Simulation summary

Cd6SSe5 (P3m1) / GGA-PBEsol / bulk modulus 53 GPa
Fe2SnSi (P-6m2) / MACE-MPA-0 (machine-learned potential) / bulk modulus 129 GPa
Li4SnH4 (I4/m) / SevenNet-l3i5 (machine-learned potential) (remark: doubtful: it relaxed to a cell whose proportions differ from the given one's by over 8%) / bulk modulus 41 GPa
AgPd2Sn (Pmm2) / MACE-MPA-0 (machine-learned potential) / bulk modulus 106 GPa
Ge3S5Se (P3m1) / PBE+D3(BJ) / bulk modulus 40 GPa
chalcopyrite CuGaTe2 / PET-OMAD-S (machine-learned potential) / bulk modulus 53 GPa; vs experiment: bulk modulus = 44 GPa (chalcopyrite)
La2FeScO6 (P4/mmm) / CHGNet 0.3.0 (machine-learned potential) / bulk modulus 168 GPa
ordered GaP0.2As0.8 (I-4) / GFN1-xTB (tight binding) / bulk modulus 59 GPa
Ti4C3N (Pm-3m), on the lattice of Hf4C3N / PET-MAD-S 1.6 (machine-learned potential) / bulk modulus 120 GPa
NiPd5Ge2Si (Pm) / MACE-MPA-0 (machine-learned potential) / bulk modulus 135 GPa
ScS (Fm-3m), on the lattice of LaS / GGA-PBE / bulk modulus 9 GPa
NaAgTe (P4/nmm) / LDA / bulk modulus 38 GPa
InAlAsBi (R3m) / GGA-PBE / bulk modulus 43 GPa
Y2Sc2InN5 (R3m) / PET-OMAD-S (machine-learned potential) / bulk modulus 178 GPa
Ti3Ta2Al11 (P4mm) / PET-OMAD-S (machine-learned potential) / bulk modulus 113 GPa
PdNi3Ge4 (Pm) / MACE-MPA-0 (machine-learned potential) / bulk modulus 120 GPa
ordered Ba0.5Sr0.5Cl2 (P4/mmm) / LDA / bulk modulus 48 GPa
NbP (I41md) / AM05 / bulk modulus 205 GPa; vs experiment: bulk modulus = 207 GPa (synchrotron XRD in a diamond anvil cell)
TiN / GGA-PBE / bulk modulus 279 GPa; vs experiment: bulk modulus = 288 GPa (rock salt (B1))
In6TeSSe4 (Cm) / SevenNet-l3i5+D3(BJ) (machine-learned potential) / bulk modulus 25 GPa
VMo2Si6 (Fmmm) / SevenNet-l3i5 (machine-learned potential) / bulk modulus 201 GPa
Ca6AuSiN2 (Fm-3m), on the lattice of Ca6SiGeN2 / GGA-PBEsol / bulk modulus 62 GPa
Tl (Im-3m) / r2SCAN+rVV10 / bulk modulus 36 GPa; vs experiment: Tl (P63/mmc): bulk modulus = 35.9 GPa (300 K)
HfWTi2Si4 (Pm) / SevenNet-l3i5 (machine-learned potential) / bulk modulus 172 GPa